1T-ZrS2 (P-3m1): calculated and measured properties

Bulk modulus. In the lab it is 32.7 GPa (powder, synchrotron XRD without pressure medium). Calculations give 39.03 GPa with rVV10, 37.26 GPa with rev-vdW-DF2, 37.89 GPa with r2SCAN+D3(BJ), 41.22 GPa with PET-OMat-S+D3(BJ) (machine-learned potential), 37 GPa with r2SCAN+rVV10, 34 GPa with r2SCAN+D4, 27 GPa with r2SCAN and 45.7 GPa with LDA.

Band gap. Experiment gives 1.78 eV (single crystal, optical absorption) and 1.82 eV. Calculations give 1.37 eV with LAK, on the r2SCAN+rVV10 structure, 0.77 eV with PBEsol, 4.34 eV with CAM-B3LYP, on the r2SCAN+rVV10 structure, 1.84 eV with an optimally tuned hybrid with spin-orbit coupling, on the r2SCAN+rVV10 structure, 2.04 eV with HISS+SOC, 0.74 eV with LDA, 1.67 eV with HSE06, 1.96 eV with evGW0, 1.37 eV with r2SCAN, 1.95 eV with QSGW with the vertex, on the r2SCAN+rVV10 structure, 1.94 eV with GW (G0W0@HSE06), 2.64 eV with PBE0, 1.13 eV with PBE and 1.67 eV with HSE06, on the r2SCAN+rVV10 structure.

Electronic dielectric constant. In the lab it is 9.23 (in the basal plane, infrared reflectivity). Calculations give 7.55 with PBE, 6.06 with PBE0, 10.1 with PBE+D3, 11.3 with LDA, 8.09 with r2SCAN, 9.11 with r2SCAN+rVV10 with independent particles and r2SCAN+rVV10's gap, on the r2SCAN+rVV10 structure, 8.09 with r2SCAN+rVV10 and r2SCAN, 7.89 with r2SCAN, on the r2SCAN+D4 structure, 8.06 with r2SCAN+rVV10, 7.33 with HSEsol, 7.34 with HSE06, 7.34 with HSE06, on the structure from r2SCAN+rVV10, 9.95 with PBEsol and 6.29 with r2SCAN0.